First-principles data

DFT-HSE06 gives a neutral O vacancy defect (Vac_O) (site 2 of 4) in LaScGe2O7 in C2 (33 atoms per supercell) (remark: doubtful: the result may have an error that comes from the set-up or the analysis) an average outward breathing displacement of the defect's nearest neighbours of -0.188 Å.

DFT (LDA) gives a neutral As vacancy (site 1 of 3) in Al6PAs5 in P-4m2 (48-atom cell) (remark: doubtful) a calculated widest band gap in the vicinity of the Fermi level of 0.751 eV.

DFT-HSE06 gives a (100) slab of BaMgO2 in P4/nmm (7.8 Å thin film) an average distance from each atom to its closest neighbor of 2.146 Å, a vertical distance between the film's topmost and bottommost nuclei of 6.020 Å and a shortest interatomic distance d_min of 1.994 Å.

DFT (LDA) gives a (0001) film of TaNi3 (about 13 Å thick, with Cu for the outermost Ni) an average DOS within approximately ±0.2 eV of the Fermi level of 1.026 states/eV per atom.

DFT-PBEsol predicts that In2AlPSb2 in I-4m2 has an arithmetic mean of the Voigt and Reuss shear moduli of 26.62 GPa, an E_Hill of 68.43 GPa, an elastic modulus C11 of 94.73 GPa, an elastic modulus C12 of 23.69 GPa and an elastic modulus C13 of 40.93 GPa.

DFT-HSE06 gives the (100) surface of W5Ag3 in Immm (5.0 Å film) a calculated E_gap of 0.00 eV.

DFT-r2SCAN predicts that the (010) surface of Ag2Al in Cm (8.7 Å film) has a calculated E_gap of 0.00 eV.

DFT (LDA) predicts that a neutral As vacancy defect (Vac_As) in Ti6ZnAs2 in P31m (relative to the pure elements, supercell of 54 atoms) (remark: doubtful: it includes the strain energy of another functional's geometry) has an energy of formation of 4.73 eV.

DFT (LDA) gives IrRh2Zn in I4/mmm a calculated E_gap of 0.00 eV.

PET-OMat-S (machine-learned potential) gives BaSrGa6AlIn in Imm2 a cell volume per atom of 23.7 Å3/atom.

r2SCAN+rVV10 predicts that a neutral Ni vacancy defect (Vac_Ni) in Ni3Sb in Pm-3n (32 atoms per supercell) (remark: doubtful: the average over energy may be far from the value at the Fermi level itself, and can even change the other way) has an average DOS within approximately ±0.4 eV of the Fermi level of 1.044 states/eV per atom.

DFT-PBEsol gives Cu2TlAlS4 in I-4 a bulk modulus K of 77 GPa.

DFT-PBEsol gives Fe5Co in P4/mmm an average DOS within approximately ±0.4 eV of the Fermi level of 0.843 states/eV per atom, a spin polarisation of the electronic states near the Fermi level of 12.52 % and a maximum atom-resolved spin moment of 2.509 μ_B.

PBEsol0 gives Sb on the Se site (Sb_Se) (next to 1 In) in YInSe3 in P3m1 (substituted fraction x = 1/27) (remark: doubtful) a calculated widest band gap in the vicinity of the Fermi level of 1.242 eV and a calculated energy separation between the highest filled and lowest empty states of 1.242 eV.

DFT-HSE06 predicts that Zr on the vanadium site (Zr_V) in copper(II) orthovanadate in P-1 (substituted fraction x = 1/4) has a length of lattice vector a of 5.251 Å, a b-axis length of 5.485 Å, a lattice parameter c of 6.565 Å, an average distance from the dopant site to its 4 nearest neighbors of 1.980 Å and a lattice volume change on a per-atom basis of -0.819 %.

WC predicts that HfTa2C2 in Immm (remark: doubtful: it includes the strain energy of another functional's geometry) has a formation energy per atom of -0.78 eV/atom.

PBEsol+U gives vanadium on the Ga site in delafossite copper gallium oxide in R-3m (25% V substitution) (remark: doubtful) a calculated widest band gap in the vicinity of the Fermi level of 0.567 eV. Experimentally, undoped CuGaO2 (R-3m) has a band gap of 2.55 eV (powder, optical absorption).

r2SCAN+D3(BJ) predicts that Hf2Zr2S5Te3 in Pm has a formation energy per atom of -1.55 eV/atom.

AM05 gives a neutral Ti-on-Ta antisite defect (Ti_Ta) in TiTaCo3Cu in R3m (relative to the pure elements, supercell of 24 atoms) (remark: doubtful: it includes the strain energy of another functional's geometry) an energy of formation of -0.16 eV.

DFT-HSE06 predicts that a (010) slab of Fe2Pt3Al in Cmmm (5.8 Å thin film) (remark: doubtful: it includes the strain energy of another functional's geometry) has a surface energy σ of 1.88 J/m².

DFT-r2SCAN gives Ti on the Ta site (Ti_Ta) in K2TaRuO6 in Fm-3m (substituted fraction x = 1/4) (remark: not the ground state; doubtful: the cells may be in different spin or electronic states, so their differences needn't come from the stated change) a ΔE_sub of 1.81 eV.

DFT-PBEsol gives La3Ga3Ge in Imm2 a cell volume per atom of 25.0 Å3/atom.

HSEsol predicts that a (110) slab of SnCoGe in F-43m (6.2 Å thin film) (remark: doubtful: it includes the strain energy of another functional's geometry) has a surface energy σ of 1.25 J/m².

r2SCAN+SOC predicts that Ge on the Si site (Ge_Si) in Ca2Pd3Si in R-3m (25% Ge substitution) has an average DOS within approximately ±0.4 eV of the Fermi level of 0.344 states/eV per atom.

DFT-HSE06 gives P on the C site (P_C) (site 2 of 2) in AgC2O2 in P21/c (6.25% P substitution) (remark: doubtful) a calculated widest band gap in the vicinity of the Fermi level of 1.514 eV.

DFT-r2SCAN predicts that TiRh2Fe in C2/m (remark: doubtful: it relaxed to a cell whose proportions differ from the given one's by over 8%) has an elastic modulus C13 of 177.4 GPa, an elastic modulus C33 of 295.2 GPa, an elastic modulus C44 of 80.72 GPa, a maximum atom-resolved spin moment of 3.338 μ_B, a ν_VRH of 0.341 and a longitudinal wave velocity of the polycrystalline aggregate of 5.810 km/s.

DFT-r2SCAN predicts that Nb2VW in Fm-3m has an average DOS within approximately ±0.2 eV of the Fermi level of 1.243 states/eV per atom and a mean Fermi speed of 5.143 10⁵ m/s.

GW (G0W0@r2SCAN) predicts that a neutral F vacancy defect (Vac_F) in lithium hexafluorohafnate in P-31m (27 atoms per supercell) has a calculated widest band gap in the vicinity of the Fermi level of 6.014 eV and a calculated energy separation between the highest filled and lowest empty states of 3.675 eV.

vdW-DF predicts that a (100) slab of PtNi6Zn2 in C2/m (11.3 Å thin film) has an average DOS within approximately ±0.2 eV of the Fermi level of 1.264 states/eV per atom, a spin polarisation of the electronic states near the Fermi level of -59.58 % and a maximum atom-resolved spin moment of 0.652 μ_B.

PBEsol+D3(BJ) gives the (110) surface of In2PAs in P4/mmm (11.1 Å film) (remark: doubtful) an average DOS within approximately ±0.2 eV of the Fermi level of 0.615 states/eV per atom.

r2SCAN+rVV10 predicts that RhMn2NiSe8 in C2/m (remark: not the ground state) has a calculated density of 6.307 g/cc, an average distance from each atom to its closest neighbor of 2.432 Å, a length of lattice vector a of 12.40 Å, a b-axis length of 7.199 Å, a lattice parameter c of 5.329 Å and a conventional-cell β of 90.06 °.

vdW-DF2 gives Fe on the Mo site (Fe_Mo) in MoNi2Si3 in Pmc21 (substituted fraction x = 1/4) an average DOS within approximately ±0.4 eV of the Fermi level of 0.383 states/eV per atom, a spin polarisation of the electronic states near the Fermi level of 4.75 %, a net spin magnetisation per cell of 1.473 μ_B and a maximum atom-resolved spin moment of 1.286 μ_B.